ZrSn2PtTe8 in C2/m was studied in PET-OMAD-S (machine-learned potential), where its Hill-averaged shear modulus GH equals 12.24 GPa, its Young's modulus E in the Hill approximation equals 32.12 GPa, its polycrystalline Poisson's ratio ν (Hill average) equals 0.312, its longitudinal sound speed in the polycrystalline material equals 2.501 km s⁻¹, its transverse sound velocity vt of the polycrystalline aggregate equals 1.307 km s⁻¹ and its Debye temperature from elastic constants equals 140.4 K.
Al₃As₂P in P3m1 was studied in GFN1-xTB (tight binding), where its Hill-averaged shear modulus GH equals 31.04 GPa, its Young's modulus E in the Hill approximation equals 80.87 GPa, its elastic stiffness c11 equals 117.9 GPa, its elastic stiffness c12 equals 47.85 GPa, its elastic stiffness c13 equals 39.33 GPa and its elastic stiffness c33 equals 126.0 GPa.
Within PET-MAD-S 1.6 (machine-learned potential), the platinum lead silicide Pt₂PbSi in Pmc2₁ is found to have a Hill-averaged shear modulus GH of 31.82 GPa and a Young's modulus E in the Hill approximation of 87.54 GPa.
C₂Ge₂HfSi₃ in P3m1 was studied in PET-OMat-S (machine-learned potential), where its Hill-averaged shear modulus GH equals 45.85 GPa, its Young's modulus E in the Hill approximation equals 119.7 GPa, its elastic stiffness c11 equals 156.1 GPa, its elastic stiffness c12 equals 72.39 GPa, its elastic stiffness c13 equals 68.35 GPa and its elastic stiffness c33 equals 197.2 GPa.
Within PET-OMAD-S (machine-learned potential), C₂NbSi in R3m is found to have a Hill-averaged shear modulus GH of 77.50 GPa, a Young's modulus E in the Hill approximation of 205.5 GPa, an elastic stiffness c11 of 330.4 GPa, an elastic stiffness c12 of 103.3 GPa, an elastic stiffness c13 of 133.6 GPa and an elastic stiffness c33 of 373.5 GPa.
Within DFT (PBE), diamond-cubic Ge in Fd-3m is found to have a Hill-averaged shear modulus GH of 43.70 GPa, a Young's modulus E in the Hill approximation of 105.2 GPa, an elastic stiffness c11 of 103.5 GPa, an elastic stiffness c12 of 36.81 GPa, an elastic stiffness c44 of 52.38 GPa and a polycrystalline Poisson's ratio ν (Hill average) of 0.203. In experiments on Ge (Fd-3m), the shear modulus is 55 GPa (polycrystal, 298 K), the Young's modulus is 138 GPa, the C11 is 128.35 GPa (single crystal, 298 K), the C12 is 48.3 GPa (single crystal, 300 K), the C44 is 67.7 GPa (diamond structure, 298 K) and the Poisson's ratio is 0.278 (diamond cubic, 125 to 375 K).
Within DFT (r2SCAN), zinc-blende AlP is found to have a Hill-averaged shear modulus GH of 52.12 GPa, a Young's modulus E in the Hill approximation of 131.3 GPa, an elastic stiffness c11 of 138.3 GPa, an elastic stiffness c12 of 67.53 GPa and an elastic stiffness c44 of 67.59 GPa.
Within rigid-ion Morse (force field), ordered Sn₀.₅Ge₀.₂₅Si₀.₂₅O₂ in C2/m is found to have a Hill-averaged shear modulus GH of 130.0 GPa, a Young's modulus E in the Hill approximation of 332.9 GPa, a polycrystalline Poisson's ratio ν (Hill average) of 0.281, a longitudinal sound speed in the polycrystalline material of 8.276 km s⁻¹, a transverse sound velocity vt of the polycrystalline aggregate of 4.569 km s⁻¹ and a Debye temperature from elastic constants of 695.3 K.
C₂N₃Zr₅ in C2/m was studied in SevenNet-0 (machine-learned potential), where its Hill-averaged shear modulus GH equals 119.9 GPa, its Young's modulus E in the Hill approximation equals 306.9 GPa, its polycrystalline Poisson's ratio ν (Hill average) equals 0.280, its longitudinal sound speed in the polycrystalline material equals 7.562 km s⁻¹, its transverse sound velocity vt of the polycrystalline aggregate equals 4.183 km s⁻¹ and its Debye temperature from elastic constants equals 595.5 K.
ordered AlP₀.₅As₀.₅ in P2₁3 was studied in PET-OMAD-S (machine-learned potential), where its Hill-averaged shear modulus GH equals 40.77 GPa, its Young's modulus E in the Hill approximation equals 103.3 GPa, its elastic stiffness c11 equals 124.5 GPa, its elastic stiffness c12 equals 48.32 GPa, its elastic stiffness c44 equals 42.65 GPa and its polycrystalline Poisson's ratio ν (Hill average) equals 0.267.
Cd2SeTe in R3m was studied in PET-MAD-S 1.6+D3(BJ) (machine-learned potential), where its Hill-averaged shear modulus GH equals 13.96 GPa, its Young's modulus E in the Hill approximation equals 37.84 GPa, its elastic stiffness c11 equals 65.75 GPa, its elastic stiffness c12 equals 33.25 GPa, its elastic stiffness c13 equals 31.30 GPa and its elastic stiffness c33 equals 70.85 GPa.
Within SevenNet-l3i5 (machine-learned potential), Li₂NbO₆Sb in R-3 is found to have a Hill-averaged shear modulus GH of 87.09 GPa, a Young's modulus E in the Hill approximation of 217.2 GPa, an elastic stiffness c11 of 255.4 GPa, an elastic stiffness c12 of 66.81 GPa, an elastic stiffness c13 of 101.7 GPa and an elastic stiffness c33 of 235.9 GPa.
Within DFT (PBE), Sc2GaN3 in Immm (on the lattice of Sc2InN3) is found to have a Hill-averaged shear modulus GH of 65.48 GPa and a Young's modulus E in the Hill approximation of 168.2 GPa.
Within MACE-MPA-0 (machine-learned potential), the Sc-Nb-Sn compound ScNbSn₄ in I422 is found to have a Hill-averaged shear modulus GH of 27.79 GPa, a Young's modulus E in the Hill approximation of 72.37 GPa, an elastic stiffness c11 of 106.5 GPa, an elastic stiffness c12 of 56.59 GPa, an elastic stiffness c13 of 37.72 GPa and an elastic stiffness c33 of 82.37 GPa.
Within MACE-MPA-0 (machine-learned potential), ScInN2 in P3m1 is found to have a Hill-averaged shear modulus GH of 44.86 GPa, a Young's modulus E in the Hill approximation of 119.2 GPa, an elastic stiffness c11 of 195.8 GPa, an elastic stiffness c12 of 105.1 GPa, an elastic stiffness c13 of 90.03 GPa and an elastic stiffness c33 of 124.3 GPa.
Within DFT (PBEsol), AlAs₂In₂Sb in P3m1 (remark: doubtful) is found to have a Hill-averaged shear modulus GH of 14.21 GPa, a Young's modulus E in the Hill approximation of 39.16 GPa, an elastic stiffness c11 of 72.19 GPa, an elastic stiffness c12 of 55.65 GPa, an elastic stiffness c13 of 31.11 GPa and an elastic stiffness c33 of 103.2 GPa.